DFT results

* bare TiN(100), reaction Ru(EtCp)2 → C14H17Ru* + H* (by C-H scission, on the surface's metal atoms; Ru(EtCp)2 = bis(ethylcyclopentadienyl)ruthenium) at a full inhibitor layer of butylamine (bound by BuNH2 → C4H10N* + ½ H2; 5.6 per nm²), 1.78 nm² cell, gas at 10 Pa: transition-state theory on optB88-vdW//r2SCAN+rVV10 (remark: not checked against measurements; a higher saddle may lie on the way; assumes that the H is carried off; from a constrained structure, not a true saddle; its electronic state is in doubt; other bonds change too; with estimated vibrations) log10 of the net rate per site in s⁻¹, ignoring competing reactions (150 °C) -27.5, log10 of the net rate per site in s⁻¹, ignoring competing reactions (250 °C) -22.4, log10 of the net rate per site in s⁻¹, ignoring competing reactions (350 °C) -18.9
* polar orthorhombic (Pca21) HfO2 with Al on 12.5% of the cation sites, Ge on 6.25% of the cation sites and compensating vacancies on 3.12% of the O sites, stress-free, one quasi-random Hf26Al4Ge2O62 cell: r2SCAN+rVV10 (remark: the polar phase is strongly distorted) effective coordination number of Al 5.3, mean bond length of Al 1.919 Å, effective coordination number of Hf 6.3, mean bond length of Hf 2.111 Å, effective coordination number of Ge 4.4, mean bond length of Ge 1.816 Å
* β-trisilicon tetranitride, complex of P replacing Si and P replacing Si, charge 0, Cs symmetry, atom: the defect's P, with 4 N as neighbours: r2SCAN single-atom (Einstein) wavenumber (stiffest axis, with all other atoms held) 748 cm-1, single-atom (Einstein) wavenumber (middle axis, with all other atoms held) 591 cm-1, single-atom (Einstein) wavenumber (softest axis, with all other atoms held) 563 cm-1
* gallium mononitride, Rh replacing Ga, total spin moment of 1 μB in the +1 charge state and 2 μB in the 0 charge state: HISS (remark: this method missed its lab check) transition level above valence band (+1/0) 1.54 eV, transition level below conduction band (+1/0) 2.52 eV
* amorphous InGaZnO4, O atom (bonded to 1 In, 1 Ga and 1 Zn; 3.60 Å from the defect) at an O vacancy holding one H (charge -1; as H on metal; the missing O was bonded to 1 In, 2 Ga and 1 Zn; nearest metals Zn at 1.8 Å, Ga at 2.2 Å, Ga at 2.4 Å, In at 2.5 Å and Ga at 2.9 Å): r2SCAN (remark: such values missed their lab check; a learned potential made the glass; it may ionize in a larger cell; metals trap two of the electrons, and in HSE06 such forms are almost never as stable as charge +1; includes a lasting rearrangement of the glass) quadrupole coupling C_Q of ¹⁷O 5.80 MHz, field-gradient asymmetry η 0.25
* V_Rh on the Rh–Si-terminated B20 RhSi(100) surface, most stable bulk-truncated termination: r2SCAN (remark: this method missed its lab check on pure metals' adatoms) migration barrier (along the faster of two perpendicular surface axes) 2.12 eV, activation energy of diffusion, formation plus migration (along the faster of two perpendicular surface axes, stoichiometric crystal at 300 °C) 3.22 eV, migration barrier (along the slower of two perpendicular surface axes) 2.26 eV, activation energy of diffusion, formation plus migration (along the slower of two perpendicular surface axes, stoichiometric crystal at 300 °C) 3.35 eV
* gas-phase reaction cod → cyclo[CH2CHCHCH2CHCHCHCH] + H2, cod: 1,5-cyclooctadiene: RPBE//PBE0-D3(BJ) (remark: the same calculation in ωB97M-V missed its lab check on main-group barriers) activation enthalpy at 298 K (one step) 244.1 kJ/mol
* (Al, F)-codoped Hf0.5Zr0.5O2 in the antipolar Pbca structure (3.12% cation and 1.56% anion substitution, respectively), zero external stress, random alloy modelled by one Zr16Hf15AlO63F SQS: r2SCAN+rVV10 volume per cation site 33.13 Å³
* gas-phase dissociative electron attachment e⁻ + ZnH(OMe) → ZnH⁻ + OCH3: B2GP-PLYP-D3(BJ)//ωB97X-D3(BJ) (remark: not checked against measurements) thermochemical threshold energy at 0 K 3.01 eV
* B/P co-doped amorphous silica (3 B and 2 P per 14 Si, Si28B6P4O75 supercell), one triplet O2 molecule, at one cell's bottleneck, in a ring of 7 Si, 1 B, 3 P and 11 O atoms, centred 2.42 Å from the nearest atom of the undisturbed glass, closest contact O to O 2.57 Å: r2SCAN+rVV10 (remark: the glass is a bond-switching model; the search can miss sites where the gas takes an electron or reacts) length of the hop over the barrier 4.7 Å, largest net move of an atom of the glass in the hop over the barrier 0.5 Å, barrier of that single hop from its shallower side (at coarser settings) 0.28 eV, barrier of that single hop from its deeper side (at coarser settings) 0.45 eV
* SiMe3(NMe2) adsorbed on chlorinated rutile TiO2(110), with 2.6 terminal Cl and 2.6 bridging Cl per nm², coverage 0.87 per nm², intact: r2SCAN+rVV10 (remark: not checked against measurements; the gap nearly closes, so it's sensitive to the cell and method; depends on the slab's thickness) adsorption energy (negative if bound) -0.87 eV
* ZrNi2Si2 (space group I4/mmm): PBEsol lattice constant a 3.7296 Å, lattice constant c 9.6383 Å; vs measured: a = 3.75, c = 9.68 Å (diffraction)
* theta-Ga2Cu (space group P4/mmm), Fuchs–Sondheimer p = 0, no grain-boundary scattering, averaged over orientations: r2SCAN + a Boltzmann size-effect model (remark: not checked against measurements; its bulk resistivity comes from a calculation that missed its lab check) square-wire resistivity at 295 K (5 nm wide) 28.1 μΩ cm, square-wire resistivity at 295 K (10 nm wide) 17.7 μΩ cm, square-wire resistivity at 295 K (20 nm wide) 12.4 μΩ cm, square-wire resistivity at 295 K (50 nm wide) 9.24 μΩ cm
* gas-phase dissociative ionization e⁻ + GaMe(OSiH3) → GaMe⁺ + SiH3O + 2 e⁻: B2GP-PLYP-D3(BJ)//ωB97X-D3(BJ) (remark: not checked against measurements) thermochemical threshold energy at 0 K 11.03 eV
* the gas-phase reaction ScCl3(SMe2) → ScCl3 + Me2S: a collision-limit estimate on ωB97M-V//PBE0-D3(BJ) (remark: not checked against measurements) log10 of an upper bound on the high-pressure rate constant in s⁻¹ (200 °C) 3.8, log10 of an upper bound on the high-pressure rate constant in s⁻¹ (300 °C) 6.2, log10 of an upper bound on the high-pressure rate constant in s⁻¹ (400 °C) 8.0
* B2 NiAl (space group Pm-3m), Ge on Al's site: RPBE (remark: not checked against measurements) isotropic principal value of the elastic dipole (positive if it expands the crystal) 0.8 eV
* otherwise H-covered Si(110), reaction SbH3(g) → SbH2* + H* (dissociative adsorption) at two top atoms that surface each other across a trough (bare Si and bare Si), 1.25 nm² cell: RPBE//r2SCAN+rVV10 (remark: not checked against measurements) reaction energy (from the separated reactants to the product) -2.09 eV
* isolated Sr⁰–Lu⁰ atom pair, unrestricted formalism, lowest electronic state obtained: scalar-relativistic Hartree-Fock (remark: unlike r2SCAN's) net number of unpaired spins (2.4 Å apart) 1, net number of unpaired spins (2.6 Å apart) 1, net number of unpaired spins (2.8 Å apart) 1, net number of unpaired spins (3 Å apart) 1
* a-SiO2 (4.1 OH/nm²), AsH3 adsorbed, lateral cell area: 1.45 nm²: ωB97M-V//r2SCAN+rVV10 (remark: not checked against measurements; one patch of a glass that a learned potential made; the slab has a lower form) molecular adsorption energy (negative if bound) -0.43 eV
* gas-phase dissociative ionization e⁻ + Zr(iPr)(OMe)3 → Zr(OMe)3⁺ + iPr + 2 e⁻: r2SCAN-D4//ωB97X-D3(BJ) (remark: not checked against measurements) thermochemical threshold energy at 0 K 8.27 eV
* amorphous Ga-Zn mixed oxide with a molar Ga-to-Zn ratio of 1:2, O atom (bonded to 1 Ga and 3 Zn; to 4 Zn without the defect; 2.72 Å from the defect) at interstitial H (charge -1; as H on metal; nearest metals Zn at 1.6 Å, Zn at 1.8 Å, Zn at 2.8 Å, Zn at 3.2 Å and Ga at 3.3 Å): r2SCAN (remark: such values missed their lab check; a learned potential made the glass; usually not the lowest form at this charge; includes a lasting rearrangement of the glass) quadrupole coupling C_Q of ¹⁷O 2.44 MHz, field-gradient asymmetry η 0.48
* Ge(111) with a single hydrogen atom chemisorbed on each first-layer germanium atom, etch step (*Ge)GeI3 → *GeI + GeI2(g) (GeI2 leaving), periodic slab with a lateral area of 1.25 nm²: r2SCAN+rVV10 (remark: not checked against measurements) reaction energy (to the adsorbed products, before desorption) 0.35 eV
* the reaction CH3CN* + O* → CH2CN* + OH* on Mo(110): harmonic transition-state theory on RPBE//rev-vdW-DF2 log10 of the forward rate constant in s⁻¹ (200 °C, per site at unit coverages) -7.2, log10 of the forward rate constant in s⁻¹ (300 °C, per site at unit coverages) -3.7, log10 of the forward rate constant in s⁻¹ (400 °C, per site at unit coverages) -1.2, log10 of the backward rate constant in s⁻¹ (300 °C, per site at unit coverages) 9.7
* Ta4N3 (space group I4/mmm), Ru on N's site, an ordered alloy, the lowest of the inequivalent sites, rich limits set by the pure elements or spontaneous vacancies, ignoring other compounds: optB86b-vdW on r2SCAN geometries (remark: not checked against measurements) solution energy (Ta-rich, Ru from bulk Ru) 5.63 eV, solution energy (N-rich, Ru from bulk Ru) 6.68 eV